Calculated properties

At the phonons alone in r²SCAN, at 300 K level, CaMgZn4Al4Ge4 (P3m1) shows a r2SCAN electron mean free path at 300 K of 20.8 nm.
At the r²SCAN+rVV10, from the optical spectrum level, GaHfNI (Cmcm) shows a conduction-electron plasma energy of 4.78 eV.
According to HSE06 hybrid DFT, Zn2Pt2SnO8 (Cmc21) has a calculated minimum direct band gap of 3.07 eV.
In experiments on MgWO4 (P2/c), the optical gap is 4.17 eV (at an unstated temperature, by ultraviolet–visible spectroscopy, on a sample made by solid-state reaction) and the density is 6.89 g/cm³. In experiments on MgWO4 (wolframite, monoclinic, P2/c), the band gap is 4.06 eV. According to r²SCANh, magnesium tungstate (MgWO4) (C2) has a calculated minimum direct band gap of 4.66 eV, a calculated fundamental gap including spin–orbit effects of 4.17 eV, a ρ of 5.97 g/cm^3 and an energy relative to competing phases of 36 meV/atom.
At the r2SCAN meta-GGA level, Ga2Al3SeI9 (R-3) shows an enthalpy of formation of -0.70 eV atom⁻¹.
According to r2SCAN meta-GGA, GaAlTeO6 (P42nm) (temperature: 300) has a lattice thermal conductivity along the c axis at 300 K (BTE, r2SCAN) of 25.44 W/(m·K).
At the r2SCAN meta-GGA level, Hf2Te (Pnma) shows a shear modulus of 54 GPa and a tensile modulus of 141 GPa.
At the derived from HSE06, and from the Bethe-Salpeter equation (on r²SCAN's bands, from G0W0's gap), with any spin-orbit correction level, ZnSnO2 (Pca21) (gap: G0W0) shows a spin-orbit-corrected transition energy of the lowest dipole-allowed exciton of 3.61 eV.
According to HSE06 with spin-orbit coupling where it matters, over all directions, SrCdO2 (P3m1) has an average electron effective mass of 0.34 m_0.
According to r2SCAN meta-GGA, Cs2In3 (I4/mmm) has a net magnetization of 0.00 Bohr magnetons per atom.
At the phonons alone in r²SCAN, at 300 K level, Ni3ZnSi2 (P6/mmm) (spin-orbit: if heavy) shows a ρ_ph(300 K) from r2SCAN with any SOC correction of 15.64 μΩ cm and an electronic mean free path ℓ at T = 300 K from r²SCAN, with any spin–orbit coupling correction included of 7.2 nm.
At the r²SCAN, of the electrons alone, at long wavelengths level, Li2Sn2Te3 (R-3m) shows an optical anisotropy Δn of 0.783 and a RI of 3.917.